Simulation summary

tetragonal calcium iodide [P4_2/mnm, tetragonal] by GW (G0W0@LDA) => calculated min. direct gap 5.597 eV
tetragonal BrCs6IO2 [P4/mmm, tetragonal] by DFT-r2SCAN => calculated min. direct gap 0.666 eV
trigonal Al3BN4 [P3m1, trigonal] by DFT (LDA) => calculated min. direct gap 4.610 eV
NiPS3 [C2/m], +1% biaxial strain in the (001) plane, other dimensions held by DFT-HSE06 => calculated min. direct gap 2.955 eV, largest atomic spin magnetic moment 1.476 μB [measured: unstrained NiPS3 (C2/m): band gap = 1.6 eV, ordered moment = 1.05 μB (for Ni, by neutron diffraction)]